{"compound": "galena (PbS)", "space_group": "Fm-3m", "method": "PBE", "cell volume per atom [Å³/atom]": 27.1, "experiment": "volume 25.86 Å³/atom (120 K, diffraction)"}
{"compound": "LiGaSe2 (lithium gallium selenide)", "space_group": "#8", "method": "PET-OMAD-S (machine-learned potential)", "cell volume per atom [Å³/atom]": 22.9, "experiment": "LiGaSe2 (Pna21): volume 22.98 Å³/atom (diffraction)"}
{"compound": "wurtzite indium nitride", "method": "MACE-MPA-0+D3(BJ) (machine-learned potential)", "ΔE_f [eV/atom]": -0.05, "experiment": "formation enthalpy -4.8 kcal/mol (298 K)"}
{"compound": "rutile (titanium dioxide)", "system": "(0 0 1)-oriented surface, slab thickness = 5.9 Å", "method": "PBEsol", "mean nearest-neighbour (NN) spacing [angstrom]": 1.790, "separation of the film's two opposite outermost atomic planes [angstrom]": 4.646, "minimum distance between any two atoms [angstrom]": 1.769}
{"compound": "BiLi2SbO6", "space_group": "#146", "method": "PBE", "cell volume per atom [Å³/atom]": 12.5}
{"compound": "Ag3CaLi2", "space_group": "#164", "method": "LDA", "ΔE_f [eV/atom]": -0.22}
{"compound": "ZrHfBa2O6", "space_group": "#123", "method": "GW (G0W0@PBE)", "calculated band gap [eV]": 4.85}
{"compound": "SnGeSi4(1 0 0) slab", "space_group": "#44", "system": "4.0 Å thick hydrogen-passivated film", "method": "PBE", "electron affinity [eV]": 3.26}
{"compound": "LaZnKH6", "space_group": "#156", "system": "V_K^{0}, relative to the pure elements, supercell of 54 atoms", "method": "r2SCAN", "formation energy [eV]": 2.42}
{"compound": "HfZrO4 (HZO)", "space_group": "#7", "system": "(0 1 0)-oriented surface, slab thickness = 15.9 Å", "method": "PBE0@PBE", "valence band maximum below the vacuum level [eV]": 8.86}
{"compound": "moncheite (platinum ditelluride)", "system": "(10-10)-oriented surface, slab thickness = 10.5 Å", "method": "PBE", "near-Fermi-level density of states (DOS, window half-width ≈ 0.2 eV) [states/eV per atom]": 0.329}
{"compound": "Cd4Se2STe", "space_group": "#25", "method": "r2SCAN", "lattice constant a [angstrom]": 4.372, "b [angstrom]": 8.761, "lattice parameter c [angstrom]": 6.145}
{"compound": "CoPdO2 delafossite", "method": "PBE", "remark": "doubtful", "near-Fermi-level density of states (DOS, window half-width ≈ 0.2 eV) [states/eV per atom]": 0.203}
{"compound": "SrHfSi3O9", "space_group": "P-6c2", "method": "LDA", "remark": "doubtful: it includes the strain energy of another functional's geometry", "ΔE_f [eV/atom]": -3.41}
{"compound": "GeCSi4", "space_group": "P-1", "system": "(110) surface, 9.2 Å film", "method": "WC", "work function Φ [eV]": 4.58}
{"compound": "Al3Ga2As4Sb(11-20) slab", "space_group": "#160", "system": "slab thickness = 6.1 Å", "method": "PBE+D4", "remark": "doubtful: it includes the strain energy of another functional's geometry", "specific surface energy [J m-2]": 0.87}
{"compound": "Al2GaP3(11-20) slab", "space_group": "#156", "system": "slab thickness = 3.9 Å", "method": "HSE06@PBE", "calculated minimum direct band gap [eV]": 3.032}
{"compound": "C40 vanadium disilicide(0001) slab", "system": "slab thickness = 4.2 Å", "method": "PBEsol", "work function Φ [eV]": 4.42, "experiment": "VSi2 (P6222): work function 3.2 eV (298 K)"}
{"compound": "BiPdHf", "space_group": "#107", "system": "Bi_Pd^{0}, relative to the pure elements, supercell of 27 atoms", "method": "PET-OMat-S (machine-learned potential)", "formation energy [eV]": 2.03}
{"compound": "Ge2BiSbSe5", "space_group": "#8", "method": "LDA", "calculated band gap [eV]": 0.18}
{"compound": "MoW3(0 1 0) slab", "space_group": "#71", "system": "slab thickness = 4.5 Å", "method": "PBE", "work function Φ [eV]": 4.32}
{"compound": "Si3H", "system": "two-dimensional structure, Br substituted for the outermost H atoms", "method": "HSE06", "electron affinity [eV]": 4.22}
{"compound": "α-quartz GeO2", "space_group": "P3221", "system": "Al substituting for Ge, 16.7% Al", "method": "optB88-vdW", "total spin moment m_s of the cell [μB]": 1, "highest spin moment of any atom [μB]": 0.229}
{"compound": "PdSeS", "space_group": "#29", "method": "PBEsol", "ΔE_f [eV/atom]": -0.29}